Calculated properties

According to HSEsol, the (11-20) surface of Al3NPAs in P3m1 (7.3 Å film) has a computed direct gap Eg,dir of 2.052 eV.

At the PBE+D3(BJ) level, a neutral S vacancy (site 2 of 7) in Nb2W2S7Se in Pm (24-atom cell, from the pure elements) shows a defect formation enthalpy ΔHf of 3.3 eV.

According to DFT (PBE), hexagonal indium nitride (-1.5% biaxial strain in the (0001) plane) has a computed energy gap between occupied and unoccupied states of 0.000 eV.

According to DFT (PBEsol), the ε-InAu3(100) surface (4.7 Å thick layer) has an electronic density of states near the Fermi level (within about 0.2 eV) of 0.366 states/eV per atom.

At the PET-OMat-S (machine-learned potential) level, NbTaP2 in Cm, no. 8 shows an arithmetic mean of the Voigt and Reuss shear moduli of 111.7 GPa, an isotropic Young's modulus in the Voigt–Reuss–Hill (VRH) scheme of 281.8 GPa, a polycrystalline Poisson's ratio ν (Hill average) of 0.262, a polycrystalline longitudinal sound velocity of 6.310 km/s, a S-wave velocity of the polycrystalline material of 3.585 km/s and a θD^el of 470.5 K.

According to PBE+D3(BJ), Ba substituting for Rb in RbCl in Cmmm (under -1.2% of biaxial strain in the (110) plane, 25% Ba) (remark: doubtful) has a net spin magnetization integrated over the cell of 0.468 Bohr magnetons and a largest atomic spin magnetic moment of 0.060 Bohr magnetons.

According to WC, a neutral missing Al atom (site 2 of 2) in Al2GaBAs4 in Cm, no. 8 (cell size N_atoms = 32) (remark: doubtful) has a net spin magnetization integrated over the cell of 0.908 Bohr magnetons.

According to DFT (PBE), PZT 50/50 in Pmm2, no. 25 has an average volume per atom of 14 Å³ per atom.

According to RPBE, a neutral Cu-on-Na antisite (10-fold site) in Cu5Na3O4 in Cm, no. 8 (24-atom cell, chemical potentials of the pure elements) (remark: doubtful: it includes the strain energy of another functional's geometry) has a defect formation enthalpy ΔHf of 1.2 eV.

At the AM05 level, a neutral Ga-on-As antisite in CuPt-ordered Ga2PAs in R3m, no. 160 (cell size N_atoms = 28) shows a computed energy gap between occupied and unoccupied states of 0.000 eV.

At the DFT (PBEsol) level, Y2AlSnSi2 in P-1 shows an a-axis length of 4.148 Å, a b-axis lattice constant of 5.450 Å, a lattice parameter c of 5.900 Å, a ρ of 5.114 g cm⁻³, an average nearest-neighbor distance ⟨dNN⟩ of 2.770 Å and an average distance between Sn and its 12 nearest neighbours of 3.080 Å.

At the HSE06 hybrid DFT level, Bi2MnTe4 in R-3m, no. 166 shows a largest atomic spin magnetic moment of 4.471 Bohr magnetons. When it is measured, the ordered moment is 4.04 μB (for Mn, 10 K, neutron powder diffraction).

At the r2SCAN meta-GGA level, a neutral N-on-C antisite in NbTiCN in P-1, no. 2 (cell size N_atoms = 32) shows an electronic density of states near the Fermi level (within about 0.4 eV) of 0.342 states/eV per atom.

At the DFT-LDA level, the SnAg3P7(010) surface in P21/m, no. 11 (16.5 Å thick layer) shows an electron affinity χ of 5.1 eV.

At the DFT (PBE) level, Sn4S6TeSe in Cm, no. 8 shows an average distance between Se and its 3 nearest neighbours of 2.726 Å and an average distance between Te and its 3 nearest neighbours of 2.910 Å.

At the mBJ level, YLuSiGeO7 in P1 (remark: doubtful) shows a reciprocal of the direction-averaged inverse hole effective mass of 4.481 mₑ.